cubic zinc sulphide, (001) plane strained biaxially by -1%
functional: DFT-PBE
volume: 20.0 Å³ per atom
measured: unstrained ZnS (F-43m): volume = 19.84 Å³/atom (diffraction)

fcc copper, at 3 GPa
functional: PW91
volume: 11.8 Å³ per atom
measured: Cu (Fm-3m) at ambient pressure: volume = 11.60 Å³/atom (diffraction)

cubic Laves phase Pt2La
functional: DFT-PBEsol
volume: 19.4 Å³ per atom
measured: volume = 19.63 Å³/atom (diffraction)

rock-salt hafnium monocarbide
functional: DFT (LDA)
volume: 12.0 Å³ per atom